DFT results

DFT-r2SCAN run on GaAl3N4 (P-43m), +0.75% isotropic strain within the (111) plane finished: volume = 10.8 Å³ per atom
DFT (LDA) run on LaSe2 (C2/m) finished: volume = 27.8 Å³ per atom
DFT-PBEsol run on TaNO (I4_1md) finished: volume = 13.0 Å³ per atom [measured: TaNO (P21/c): volume = 10.76 Å³/atom (diffraction)]
DFT-HSE06 run on Pt2Mo-type VNi2, uniaxially strained by +3% along [001] finished: volume = 11.1 Å³ per atom [measured: unstrained VNi2 (Immm): volume = 11.57 Å³/atom (diffraction)]
DFT-r2SCAN run on HfTa2W3C6 (P4mm) finished: volume = 10.9 Å³ per atom
PBE0 run on Ga5PAsSb3 (R3m), +0.5% uniaxial strain along [11-20] finished: volume = 25.9 Å³ per atom
r2SCAN+D3(BJ) run on HfZrSnSe6 (P312) finished: volume = 26.0 Å³ per atom
DFT (LDA) run on ScTiAuGa (P4mm) finished: volume = 16.5 Å³ per atom
DFT-r2SCAN run on C15b MgCu4Sn, -2% isotropic strain within the (001) plane finished: volume = 13.9 Å³ per atom
DFT (LDA) run on BaSrNF (R3m) finished: volume = 19.3 Å³ per atom
TM run on GaAl3N2P2 (P3m1) finished: volume = 15.2 Å³ per atom
DFT-r2SCAN run on Rb3BiSe4 (I-43m) finished: volume = 36.6 Å³ per atom